First-principles data

| Formula | Symmetry | System | Theory | Remark | Result | expt. |
|---|---|---|---|---|---|---|
| RbCuAlN2 | P-4m2 | - | r2SCAN | - | magnetic moment 0.20 μB/atom | - |
| RbLaZnO3 | Imm2 | at 2 GPa | PBEsol | - | atomic volume 15.4 Å³ per atom | - |
| InScNiO4 | I4mm | - | PBEsol | - | magnetic moment 0.07 μB/atom | - |
| zircon-type lanthanum vanadate | - | +2% biaxial strain in the (100) plane | LDA | - | calculated band-gap energy 2.85 eV | unstrained LaVO4 (monoclinic monazite, P21/c): band gap 3.5 eV (powder) |
| InGaAsSb | R3m | +1.2% biaxial strain in the (0001) plane | MACE-MPA-0 (machine-learned potential) | - | lowest q = 0 optical phonon frequency ν_opt (minus sign if imaginary) 45.38 1/cm | - |
| Hg2P3 | C2/m | - | SevenNet-0 (machine-learned potential) | doubtful: it relaxed to a cell whose proportions differ from the given one's by over 8% | atomic volume 25.7 Å³ per atom | - |
| LaGaAl2Sb4 | Cm | - | PET-MAD-S 1.6 (machine-learned potential) | - | enthalpy of formation -0.36 eV atom⁻¹ | - |
| MnCu7Sb4 | Amm2 | - | PBE | - | length of lattice vector a 4.033 Å; b 8.049 Å; c lattice constant 12.42 Å; calculated density 8.127 g/cm³; mean distance to the closest neighbouring atom 2.629 Å | - |